First-principles data

compound	symmetry	case	functional	remark	highest zone-center phonon [cm⁻¹]	experimental value
chalcopyrite CuGaSe₂	I4̄2d	-	PET-OMAD-S (machine-learned potential)	without LO-TO splitting	239	highest zone-centre phonon = 257 cm⁻¹ (polarised infrared reflectivity)
TaVN	P4/nmm	-	PBEsol	without LO-TO splitting	569	-
TiAgAl₂	I4̄m2	-	r2SCAN	without LO-TO splitting	328	-
AlB2-type HfB₂	P6/mmm	-	PET-OMAD-S (machine-learned potential)	without LO-TO splitting	762	-
rocksalt MgS	-	-	PET-OMAD-S (machine-learned potential)	without LO-TO splitting	250	highest zone-centre phonon = 240 cm⁻¹ (infrared spectroscopy)
InBN₂	P4̄m2	-	PBE	without LO-TO splitting	866	-
2H-SiC	P63mc	+0.8% biaxial strain in the (0001) plane	PBEsol	without LO-TO splitting	819	unstrained SiC (3-layer polytype, F-43m): highest zone-centre phonon = 795 cm⁻¹ (Raman)
rocksalt TiC	-	strained +2.25% in shear between [110] and [001]	MEAM (force field)	without LO-TO splitting	697	-
CuRu₃	P4/mmm	-	PBEsol	without LO-TO splitting	245	-
AgAl₃	Cmmm	-	PET-OMAD-S (machine-learned potential)	without LO-TO splitting	304	-
hcp Re	P63/mmc	+3% biaxial strain in the (10-10) plane, other dimensions held	EAM (force field)	without LO-TO splitting	226	-
rocksalt SrO	Fm3̄m	-3% equibiaxial strain in (001)	PBEsol	without LO-TO splitting	270	unstrained SrO (Fm-3m): highest zone-centre phonon = 227 cm⁻¹ (infrared dielectric response)
Ga2AlN3	I-4m2	-	PBEsol	without LO-TO splitting	733	-
Cu₃Bi₂	P3̄m1	-	PBEsol	without LO-TO splitting	182	-
ScYN₂	R3m	-	PET-OMAD-S (machine-learned potential)	without LO-TO splitting	588	-
TiWRuIr	P4mm	-	PBEsol	without LO-TO splitting	292	-